Computed values

Calculations on defect chalcopyrite HgAl2Te4 with PET-OMAD-S (machine-learned potential) yield a shear modulus (Hill average) of 17.48 GPa, a Young's modulus (Hill average) of 43.60 GPa, an elastic constant C11 of 41.95 GPa, an elastic constant C12 of 17.44 GPa, an elastic constant C13 of 23.75 GPa and an elastic constant C33 of 47.22 GPa.
With r2SCAN, we obtain for rhombohedral BaTiO3 (+1.5% biaxial strain parallel to (0001)) an energy relative to the unstrained cell of 5.187 meV/atom and a mean in-plane stress, positive in tension of 4.531 GPa.
With PBEsol, we obtain for rhombohedral Al4C3 (R-3m, no. 166) (at 8 GPa) a lowest optical phonon at the zone centre (negative if imaginary) of 166.3 cm⁻¹, a mean lattice thermal conductivity at 300 K of 34.14 W/(m K), a lattice thermal conductivity across the c axis at 300 K of 36.19 W/(m K), a lattice thermal conductivity along the c axis at 300 K of 30.05 W/(m K) and a mean lattice thermal conductivity at 300 K with a single isotope of each element of 34.20 W/(m K).
Calculations on MgZnSe2 (P3m1) with GW (G0W0@PBE) yield a theoretical smallest direct gap of 2.876 eV.
Calculations on D022 TaAl3 (-1.2% biaxial strain parallel to (110)) with PBEsol (remark: doubtful) yield a Drude plasma energy (mean over directions) of 1.910 eV.
With r2SCAN, we obtain for Au a density of states within about 0.2 eV of the Fermi level of 0.270 states/eV per atom, a mean Fermi velocity of 14.26 10⁵ m/s, a shear modulus (Hill average) of 18.39 GPa, a Young's modulus (Hill average) of 53.07 GPa, an elastic constant C11 of 168.9 GPa and an elastic constant C12 of 147.2 GPa. In experiments on Au (Fm-3m), the shear modulus is 27.5 GPa, the Young's modulus is 79 GPa (annealed), the C11 is 190 GPa and the C12 is 157 GPa (fcc, single crystal, 298 K).
With PBEsol, we obtain for hexagonal-diamond Ge (P63/mmc) (at 3 GPa) a shear modulus (Hill average) of 48.84 GPa, a Young's modulus (Hill average) of 122.2 GPa, an elastic constant C11 of 152.5 GPa, an elastic constant C12 of 50.87 GPa, an elastic constant C13 of 37.40 GPa and an elastic constant C33 of 180.2 GPa. Experiment gives Ge (Fd-3m) at ambient pressure a shear modulus of 53.82 GPa (298 K, quasi-isotropic) and a Young's modulus of 138 GPa.
Calculations on hcp Cd (P63/mmc) (at 1 GPa) with WC yield a volume of 20.3 Å³/atom. In experiments on Cd (P63/mmc) at ambient pressure, the volume is 21.59 Å³/atom (diffraction).
With PBEsol, we obtain for hexagonal TiB2 (remark: doubtful) a resistivity from phonons at 300 K (in the basal plane) of 5.998 μΩ cm and a resistivity from phonons at 300 K (along c) of 7.564 μΩ cm. Measurements on TiB2 (P6/mmm) find a resistivity of 9 μΩ cm (298 K, probably sintered sample) and a resistivity of 6.5 μΩ cm (single crystal, along c, 293 K).
Calculations on zinc-blende BeS (F-43m) with PET-OMAD-S (machine-learned potential) yield a Poisson's ratio (Hill average) of 0.224, a longitudinal speed of sound in a polycrystal of 8.553 km/s, a transverse speed of sound in a polycrystal of 5.099 km/s and an elastic Debye temperature of 694.5 K.
With PBEsol, we obtain for LiYS2 (R-3m) a bulk modulus of 53 GPa.
Calculations on NaCl-type CsI with GW (G0W0@PBE) yield a theoretical smallest direct gap of 6.234 eV. In experiments on CsI (Pm-3m), the band gap is 6.2 eV.